[PBE+U] Rb2Ni3MnF12 [No. 166]: volume = 15.4 Å³/atom
[DFT-PBEsol] SnSi3O8 [R3m]: volume = 19.7 Å³/atom
[optB88-vdW] cubic niobium(IV) carbide, (001) biaxial strain, ε = +2.4%: volume = 11.9 Å³/atom [measured: unstrained NbC (Fm-3m): volume = 11.16 Å³/atom (diffraction)]
[DFT-PBE] titanium orthosilicate [No. 82], (110) biaxial strain, ε = -0.5%: volume = 20.9 Å³/atom
[DFT-r2SCAN] In2GaN3 [P3m1]: volume = 14.2 Å³/atom
[DFT-PBE] Fe4Co3Ni [No. 229]: volume = 11.5 Å³/atom
[DFT-PBE] Mn4PtNi5 [No. 123]: volume = 12.5 Å³/atom
[DFT-PBEsol] NbGe [No. 225]: volume = 17.5 Å³/atom
[PET-OMat-S (machine-learned potential)] Ba2PCl [No. 166], -1.6% uniaxial deformation along [11-20]: volume = 36.1 Å³/atom [measured: unstrained Ba2PCl (R-3m): volume = 35.15 Å³/atom (diffraction)]
[DFT-r2SCAN] LuYOsMg [F-43m]: volume = 21.3 Å³/atom
[DFT-PBE] L12 AuCu3 [No. 221], at a pressure of 4 GPa: volume = 13.2 Å³/atom [measured: AuCu3 (Pm-3m) at ambient pressure: volume = 13.08 Å³/atom (diffraction)]
[DFT-r2SCAN] HfTi3Si4 [No. 6], (001) biaxial strain, ε = +2%: volume = 15.7 Å³/atom
[MACE-MPA-0 (machine-learned potential)] Hf2VN3 [No. 164], (11-20) biaxial strain, ε = +1.2%: volume = 10.9 Å³/atom
[DFT-r2SCAN] ScCu3Se3 [No. 148], at a pressure of 15 GPa: volume = 15.9 Å³/atom
[PBE+D3(BJ)] trisodium nitride [No. 191]: volume = 19.6 Å³/atom [measured: Na3N (Pm-3m): volume = 26.37 Å³/atom (293 K, diffraction)]
[DFT-r2SCAN] WMoN2 [No. 51]: volume = 10.1 Å³/atom
[DFT-r2SCAN] Zr3Si5C8 [No. 81]: volume = 12.4 Å³/atom
[DFT-PBEsol] wolfram: volume = 15.7 Å³/atom [measured: volume = 15.85 Å³/atom (298 K, diffraction)]
[MACE-MPA-0 (machine-learned potential)] HfPtSe2Te2 [No. 10], at a pressure of 3 GPa: volume = 24.7 Å³/atom
[PET-OMAD-S+D3(BJ) (machine-learned potential)] Ga2B4N3P3 [No. 38]: volume = 13.2 Å³/atom
[DFT-PBE] Hf2NS [No. 123]: volume = 14.6 Å³/atom
[PET-OMAD-S+D3(BJ) (machine-learned potential)] MgC2 [C2/c]: volume = 11.6 Å³/atom
[PET-OMAD-S (machine-learned potential)] BN [F-43m]: volume = 5.9 Å³/atom [measured: volume = 5.91 Å³/atom (diffraction)]
[DFT-PBEsol] HfV4N5 [No. 71]: volume = 9.2 Å³/atom
[DFT-PBE] Ca2BiNbO6 [P4/mmm]: volume = 15.2 Å³/atom
[DFT-PBEsol] cinnabar HgTe [P3121]: volume = 29.9 Å³/atom [measured: HgTe (F-43m): volume = 33.50 Å³/atom (diffraction)]
[DFT-PBE] Zn2SSe [No. 156], +4.5% uniaxial deformation along [11-20]: volume = 22.2 Å³/atom
[DFT (LDA)] Ge7Si [No. 25], (100) biaxial strain, ε = +1.5%: volume = 22.0 Å³/atom
[DFT-PBE] FeIrP [No. 38], (001) biaxial strain, ε = -1%: volume = 12.7 Å³/atom
[DFT-PBEsol] Zr3P2S3 [No. 189], -1.5% uniaxial deformation along [0001]: volume = 18.9 Å³/atom
[r2SCAN+D3(BJ)] Al2B2N3P [No. 156]: volume = 11.6 Å³/atom
[DFT-PBE] silicon(IV) selenide [No. 180]: volume = 32.6 Å³/atom [measured: SiSe2 (Ibam): volume = 28.25 Å³/atom (diffraction)]